Calculated properties

With GLLB-SC, we obtain for MoSSe (space group Pnnm) a theoretical band-gap energy of 1.45 eV. As measured, MoSSe (P3m1) has a band gap of 1.96 eV (film, 1 layer, 13 K, scanning tunnelling spectroscopy).
With PBEsol, we obtain for double perovskite cesium sodium lanthanum chloride a theoretical band-gap energy of 4.99 eV.
With HSE12s, we obtain for the (100) alpha-Sr2VO4 surface (film 9.4 angstroms in thickness) a theoretical band-gap energy of 0.00 eV. When Sr2VO4 (I4/mmm) is measured, the band gap is 0.2 eV (film, optical conductivity).
Calculations on calcium metagermanate perovskite (space group Pnma) with LDA yield a theoretical band-gap energy of 2.28 eV.